Crystal	Symmetry	Case	measured	Method	Remark	net magnetic moment μ [μB/atom]
Heusler Co$_{2}$FeGe	-	under uniaxial strain of -1.2% in the [110] direction	unstrained Co2FeGe (Fm-3m): saturation moment per atom = 1.525 μB (polycrystal, magnetometry)	MS-PBEl	-	1.50
Mn$_{3}$Mg$_{2}$O$_{8}$	P6$_{3}$mc, hexagonal	-	-	LDA	-	0.69
AuCuBa$_{2}$O$_{4}$	P4/mmm, tetragonal	(100)-plane biaxial strain: -3%	-	PBEsol	-	0.04
MnCu8	I4/mmm	-	-	r2SCAN+rVV10	not the ground state	0.48
IrLa$_{6}$O$_{12}$	R$\bar{3}$, rhombohedral	-	-	PBEsol+SOC	-	0.14
CrCoF$_{6}$	R$\bar{3}$, rhombohedral	at the lattice parameters of CoWF$_{6}$	-	PBEsol	-	0.72
MoZn4	Im-3m	-	-	HISS	-	0.80
BiOsBa$_{2}$O$_{6}$	R$\bar{3}$, rhombohedral	under uniaxial strain of -1.5% in the [1$\bar{1}$00] direction	-	SOGGA	not the ground state	0.30
Pb$_{2}$Fe	I4/mcm, tetragonal	-	-	LDA	-	0.63
Ni$_{3}$Co	R$\bar{3}$m, rhombohedral	(0001)-plane biaxial strain: +1.6%	unstrained Ni3Co (Fm-3m): saturation moment per atom = 0.9 μB (extrapolated to 0 K and infinite field, magnetic induction)	PBEsol	-	0.90
α′-FeCo	-	(110)-plane biaxial strain: -2.4%	FeCo (Pm-3m): net moment = 2.42 μB/atom (at room temperature, by vibrating sample magnetometry, on an annealed powder)	PBEsol	-	2.22
Fe2Co3Ni	P4mm	-	-	GAM	-	1.94